crystal; space group; system; method; remark; result; measured
Magnéli phase V5O9; -; -; r²SCANh; -; theoretical direct gap Eg^dir 0.96 eV; band gap 0.2 eV
tetragonal SrMg3SiN4; I4_1/a, tetragonal; based on the r2SCAN crystal structure; PBE0; -; theoretical direct gap Eg^dir 4.83 eV; -
iridarsenite (iridium diarsenide); -; -; r²SCAN0; -; "length of lattice vector a 6.033 angstrom; length of lattice vector b 6.049 angstrom; cell length c 6.134 angstrom; β 113.03 °"; a = 6.055, b = 6.072, c = 6.159 Å (powder, on the paper's own axes)
rhombohedral Zn2In2S5 (zinc indium sulfide); R3m, rhombohedral; -; DFT (r2SCAN); -; enthalpy of formation -0.79 eV atom⁻¹; -
cubic BaTiO3; Pm-3m; -; r²SCANh; -; length of lattice vector a 3.982 angstrom; a = 4.031 Å (cubic)
rutile nickel fluoride; P4_2/mnm, tetragonal; -; vdW-DF2; in its own antiferromagnetic order; magnetic moment per atom 0.00 Bohr magnetons per atom; -
matlockite-type SrClF; P4/nmm; -; vdW-DF2; -; cell volume per atom 21.0 Å3/atom; volume 19.74 Å³/atom (diffraction)
rhombohedral LiCa3OsO6 (lithium calcium osmium oxide); R-3c, rhombohedral; -; DFT (LDA); -; theoretical VBM–CBM gap 0.41 eV; -
dolomite calcium magnesium carbonate; -; -; DFT-PBEsol; of the electrons alone, at long wavelengths; "refraction index 1.68; refractive index anisotropy (Δn) 0.189"; refractive index 1.626 (dolomite, single crystal, at 589 nm, mean of the principal indices), size of the birefringence 0.179 (dolomite, at 589 nm)
orthorhombic neodymium gallate; -; -; HSEsol; -; "length of lattice vector a 5.477 angstrom; length of lattice vector b 7.643 angstrom; cell length c 5.379 angstrom"; a = 3.851 Å (perovskite, pseudocubic one-formula cell, on the paper's own axes)
C15 LaIr2; -; -; DFT-PBEsol; -; enthalpy of formation -0.69 eV atom⁻¹; -
zinc-blende GaP; F-43m; on the r2SCAN structure; PBE0; -; theoretical VBM–CBM gap 2.93 eV; band gap 2.26 eV (300 K)
rocksalt cesium hydride; Fm-3m, cubic; -; MS2; -; "effective isotropic shear modulus μ 6.95 GPa; aggregate Young's modulus 16.7 GPa; ν (polycrystalline) 0.204; second-order elastic constant C11 23.3 GPa; second-order elastic constant C12 2.5 GPa; second-order elastic constant C13 2.5 GPa"; -
Sm2Mn3Sb4S12; C2/m; -; PBE+U; 4f moments left out; local spin moment on Mn 4.39 Bohr magnetons; -
rocksalt lithium fluoride; -; -; vdW-DF2; -; "effective isotropic shear modulus μ 47.5 GPa; aggregate Young's modulus 116 GPa; ν (polycrystalline) 0.219; second-order elastic constant C11 111 GPa; second-order elastic constant C12 47.8 GPa; second-order elastic constant C13 47.8 GPa"; shear modulus 45 GPa, Young's modulus 116 GPa (cubic, 293 K, polycrystal average from single-crystal data), Poisson's ratio 0.215 (298 K, adiabatic, Hill average of single-crystal elastic constants, ultrasonic), C11 112 GPa (293 K), C12 47.67 GPa (NaCl type, single crystal, 298 K)
rhombohedral antimony telluride; R-3m, rhombohedral; -; r²SCAN+D4; the highest polar mode's; zone-center TO phonon frequency 156 1/cm; -
rhombohedral bismuth triiodide; -; based on the r²SCAN-rVV10 crystal structure; r²SCAN0; -; theoretical VBM–CBM gap 3.93 eV; optical gap 1.67 eV (rhombohedral R-3, single crystal)
PtAs2; Pa-3; -; r²SCAN+rVV10; -; cell volume per atom 17.9 Å3/atom; volume 17.70 Å³/atom (diffraction)
AgAuTe4; P2/c; -; r²SCAN+rVV10, corrected for spin-orbit coupling; -; enthalpy of formation -0.07 eV atom⁻¹; -
orthorhombic BaEr2ZnO5 (barium erbium zinc oxide); Pnma, orthorhombic; -; DFT (r2SCAN); 4f levels left out; theoretical VBM–CBM gap 3.66 eV; -
green phase BaYb2CuO5; -; -; r²SCAN+U; in its own antiferromagnetic order; magnetic moment per atom 0.00 Bohr magnetons per atom; -
α-lithium zinc phosphate; -; -; HSE06+D3; -; "length of lattice vector a 17.140 angstrom; length of lattice vector b 9.652 angstrom; cell length c 16.914 angstrom; β 111.23 °"; -
Rb2CuVS4; Fddd; -; DFT (r2SCAN); -; enthalpy of formation -1.22 eV atom⁻¹; -
monoclinic Na2CdGe2Se6; Cc, monoclinic; based on the r²SCAN-rVV10 crystal structure; hybrid DFT (HSE06); -; theoretical direct gap Eg^dir 2.45 eV; -